DFT results

Cs2CaI4 (I4/mmm) was studied in PBEsol ΔSCF, scaled to measurement, where its estimated position of the lowest-energy 4f–5d absorption of trivalent cerium equals 3.21 eV.
Within LDA, MgZrCu4 (F-43m) is found to have an atomic volume of 13.6 A^3/atom.
Ca4Y2GeSe5 (C2/m) was studied in r²SCAN, where its bulk modulus B0 equals 55 GPa.
Within r²SCAN, VCrC2 (R-3m) is found to have a density ρ of 5.93 g/cm³, a decomposition energy (negative if stable) of 92 meV per atom, an energy of cohesion of 6.05 eV per atom and a D(EF) of 0.30 per eV per atom.